Crystal  Space group  Method  Result  measured
LaAl3H12  R-3m, #166  DFT-r2SCAN  number of electrons in occupied 1s states per H atom 1.2; hydrogen 1s band centre (filled states only, valence band top at zero) -2.55 eV  -
Nb3Zn  Pm-3m  DFT-r2SCAN  absorption cross section per unit volume of a small sphere in water from 400 to 700 nm 9.6 μm²/μm³; absorption cross section per unit volume of a small sphere in water from 700 to 1350 nm 4.9 μm²/μm³  -
Tl2BrCl  Fm-3m, #225  r2SCAN+rVV10  Bader partial charge averaged over Tl sites 0.70 e; Bader partial charge averaged over Br sites -0.65 e; Bader partial charge averaged over Cl sites -0.74 e  -
ScCr4Al8  I4/mmm  DFT-r2SCAN  DOS at the Fermi level 0.32 per eV per atom  -
ZnAl2S4  I-42m, #121  DFT-r2SCAN  V/N 20.7 A^3/atom  ZnAl2S4 (Fd-3m): volume = 17.88 Å³/atom (diffraction)
Sr2RhIr3Ge4  P-4m2, #115  DFT-r2SCAN  color coordinate L* 78; a* (CIELAB colour) 5; CIELAB b* 1; CIELAB chroma C* 5  -
CdAlCrO4  P4_122, #91  r2SCAN+U  principal EFG component Vzz at the Cr site -2.66 ×10²¹ V/m²; electric field gradient asymmetry η at the chromium nucleus 0.05; abs(CQ) for Cr 9.65 MHz; highest pure quadrupole resonance frequency of chromium 4.83 MHz  -
BaGaSbS4  P2_1/m, #11  r2SCAN+rVV10  number of electrons in occupied 5p states per Ba atom 6.0; barium 5p band centre (filled states only, valence band top at zero) -12.27 eV; number of electrons in occupied 4s states per Ga atom 0.9; gallium 4s band centre (filled states only, valence band top at zero) -7.80 eV; number of electrons in occupied 4p states per Ga atom 1.8; number of electrons in occupied 5s states per Sb atom 1.8  -